{"formula": "SnIr2Te4", "sg": "Fd-3m", "xc": "r2SCAN+rVV10", "E_form [eV per atom]": -0.15}
{"formula": "Lu5Ir3", "sg": "P6_3/mcm", "xc": "r2SCAN+rVV10, from the Fermi surface", "⟨ħω_p⟩ [eV]": 2.45}
{"formula": "BeIn2F4", "sg": "P2_1/c", "case": "spin-paired calculation", "xc": "r2SCAN", "E_form [eV per atom]": -2.55}
{"formula": "RbTl3(TeO3)2", "sg": "P63/m", "xc": "r2SCAN+rVV10", "V/N [Å^3/atom]": 19.7}
{"formula": "NaLiBe2F6", "sg": "P4_2/nnm", "xc": "r2SCAN+rVV10", "ρ [g/cm^3]": 1.50, "energy of cohesion [eV per atom]": 4.90}
{"formula": "NaZrTcH6", "sg": "F-43m", "xc": "r2SCAN", "V/N [Å^3/atom]": 8.5}
{"formula": "MgIr2In", "sg": "Fm-3m", "xc": "r2SCAN", "magnetization M [μB/atom]": 0.00}
{"formula": "BaRh6P4", "sg": "P-6m2", "xc": "r2SCAN", "magnetization M [μB/atom]": 0.00}
{"formula": "rock-salt CsF", "sg": "Fm-3m", "xc": "r2SCAN", "ρ [g/cm^3]": 4.64, "decomposition energy (negative if stable) [meV per atom]": -352, "energy of cohesion [eV per atom]": 3.64, "experiment": "density 4.64 g/cm³ (single crystal), cohesive energy 3.56 eV per atom"}
{"formula": "PmAlSi", "sg": "I4_1md", "xc": "r2SCAN", "remark": "4f moments left out", "magnetization M [μB/atom]": 0.00}
{"formula": "fluorite-type ScH2", "sg": "Fm-3m", "xc": "r2SCAN", "maximum zone-center phonon frequency without the nonanalytic correction [1/cm]": 1234, "lowest optic-mode frequency ω_opt,min [1/cm]": 1001, "H vibrational wavenumber (in phase with its own images) [1/cm]": 1114}
{"formula": "Li2HgSiO4", "sg": "Pnma", "xc": "r2SCAN", "V/N [Å^3/atom]": 11.2}
{"formula": "MgAg6In", "sg": "Fm-3m", "xc": "r2SCAN", "E_form [eV per atom]": -0.08}
{"formula": "AgInP2Se6", "sg": "R3", "xc": "rev-vdW-DF2", "V/N [Å^3/atom]": 24.4, "experiment": "AgInP2Se6 (P-31c): volume 24.26 Å³/atom (diffraction)"}
{"formula": "AgNbMoO6", "sg": "P-421m", "xc": "PBE0", "calculated minimum vertical gap between the valence and conduction bands [eV]": 4.27, "ρ [g/cm^3]": 5.66}
{"formula": "Na3AuO", "sg": "Pm-3m", "xc": "r2SCAN+rVV10", "pressure coefficient of the mean refractive index [10⁻³ per GPa]": 12.98, "largest stress-optical coefficient [per TPa]": 22.1, "largest longitudinal-mode acousto-optic figure of merit [10⁻¹⁵ s³/kg]": 19.72, "Brillouin figure (n⁷p²/ρv)_max [10⁻⁹ m² s/kg]": 150.6}